Calculated properties

Crystal  Symmetry  System  Theory  Remark  V/N [A^3/atom]  experimental value
B2 CoFe  -  -  PBEsol  -  11.1  volume = 11.66 Å³/atom (diffraction)
TiNb3O8  Immm  -  r2SCAN  -  11.5  -
ordered PdCoGe0.5Si0.5  P-6m2  -  PET-OMat-S (machine-learned potential)  not the ground state  13.2  -
ordered Cd0.25Hg0.75Se  P-43m  under biaxial strain of -0.5% in the (001) plane  PBEsol  -  28.8  -
MoW5  Cmmm  at 3 GPa  PBEsol  -  15.5  -
W2Se3Te  Imm2  -1.5% biaxial strain in the (010) plane  PET-MAD-S 1.6+D3(BJ) (machine-learned potential)  -  21.5  -
defect chalcopyrite ZnGa2Se4  I-4  -  PBE  -  25.0  -
BiSe  P21/c  -  r2SCAN+D4  doubtful: it relaxed to a cell whose proportions differ from the given one's by over 8%  32.2  BiSe (Fm-3m): volume = 26.87 Å³/atom (diffraction)
ordered Cd0.5Zn0.5Cl2  P2/m  -  SevenNet-0+D3(BJ) (machine-learned potential)  -  23.6  -
MgZnSnO4  Imma  at a pressure of 3 GPa  rigid-ion Morse (force field)  -  11.2  -
WMoSi4  P2  -1.5% biaxial strain in the (001) plane  PBEsol  -  13.0  -
CuSn5O6  P4mm  -2.4% biaxial strain in the (001) plane  LDA  -  15.6  -
low-cristobalite AlPO4  C2221  -  SevenNet-l3i5 (machine-learned potential)  -  16.0  AlPO4 (P3121): volume = 12.89 Å³/atom (diffraction)
Mn3Ir2Al3  P-6m2  -  PBE  -  15.3  -
cubic SrSnO3  Pm-3m  -  vdW-DF-cx  -  13.7  SrSnO3 (Pnma): volume = 13.13 Å³/atom (diffraction)
VCrB7C  Pm  +0.75% biaxial strain in the (001) plane  WC  -  7.4  -